Calculated properties

crystal, space group, system, theory, remark, calculated E_g [eV], lab value
HfZr4TaN6, P3m1, -, LDA, -, 0.00, -
SnGeSeTe, P21/m, -, B3LYP, -, 1.13, -
GaSb₃As₄, "P3̄m1, trigonal", -, r2SCAN, -, 0.00, -
ordered ZnS₀.₄Se₀.₆, "Imm2, orthorhombic", -, r2SCAN50, -, 5.28, "ZnS0.4Se0.6 (alloy, F-43m): band gap = 2.83 eV (film, optical transmittance)"
Ti₂CuAl₃, "R3̄m, rhombohedral", -, HSE06, -, 0.00, -
PtPdPb, C2/m, -, optPBE-vdW, -, 0.00, -
Zr₂CoGe, "P2₁/m, monoclinic", -, r2SCAN+rVV10, -, 0.00, -
Zr₂AuZn, "I4/mmm, tetragonal", -, HSE06, -, 0.00, -
Ca₃SiO, "Imma, orthorhombic", -1% (001) biaxial strain, SCAN0, -, 1.24, "unstrained Ca3SiO (Imma): band gap = 0.87 eV (powder, diffuse reflectance)"
Nb₂Mo₂VCr₃C₄, "I4mm, tetragonal", -, r2SCAN, -, 0.00, -
Mg4LaZn, P4/mmm, -, HSE06, -, 0.00, -
Mg₃Rh₂Cu, "P4/mmm, tetragonal", -, vdW-DF2, -, 0.00, -
BeSiP2, I-42d, -, evGW0@r2SCAN, -, 2.00, -
La₂RuPd, "Amm2, orthorhombic", -, PBEsol, -, 0.00, -
WMo₂STe₃Se₂, "Cm, monoclinic", -, HSE06, -, 1.40, -
CuSnBi, "P6₃mc, hexagonal", at 2 GPa, HSE06, doubtful: it relaxed to a cell whose proportions differ from the given one's by over 8%, 0.00, -